Calculated properties

Formula & Symmetry & System & Method & Computed minimum vertical band gap [eV] & experimental value \\
\hline
beta-lithium phosphate & - & -1% [100] uniaxial strain & TPSSh & 7.429 & unstrained Li3PO4 (γ, Pnma): band gap 8.0 eV (single crystal) \\
AlCsS2 & C2/c, monoclinic & at the lattice parameters of CsAlSe2 & RS-DDH & 5.216 & - \\
Ta2SrBa3O9 & P63/m, hexagonal & under 6 GPa pressure & HSE & 5.807 & - \\
SrTa2O6 & P-31m & - & HSE & 6.042 & SrTa2O6 (orthorhombic, Pnma): band gap 4.4 eV \\
Ba2CPNIBr & Pm, monoclinic & - & DD-r2SCANH & 4.639 & - \\
calcium thioaluminate (CaAl2S4) & I422, tetragonal & +1.6% [100] uniaxial strain & HSEsol & 4.668 & unstrained CaAl2S4 (Fddd): band gap 4.63 eV (single crystal, 300 K, optical energy gap) \\
C26H16O2 & P21/c, monoclinic & +3% biaxial (010) strain at constant perpendicular cell length & B1WC & 2.769 & - \\
PdTl2F3I & Amm2, orthorhombic & at the lattice parameters of Cs2PdF3I & HSEsol & 2.080 & - \\
RhPbRbF6 & F-43m, cubic & under 4 GPa pressure & WC & 1.843 & - \\
CdLaPTe & R-3m, rhombohedral & - & HSE & 1.015 & - \\
C6H8Cl2N2Pd & P2/c, monoclinic & +2% equibiaxial strain in (010) & rVV10 & 1.286 & - \\
silicon diselenide (SiSe2) & P21/c, monoclinic & - & evGW0@PBEsol & 3.996 & - \\